First-principles data

rock-salt calcium sulfide [Fm-3m], +2% strain along [001], no Poisson relaxation / DFT-PBEsol / theoretical smallest direct gap 3.073 eV [observed: unstrained CaS (Fm-3m): smallest direct gap = 5.34 eV]
BaFe2P2 [I4/mmm] / PET-OMat-S (machine-learned potential) / volume 18.1 Å³ per atom [observed: volume = 18.35 Å³/atom (diffraction)]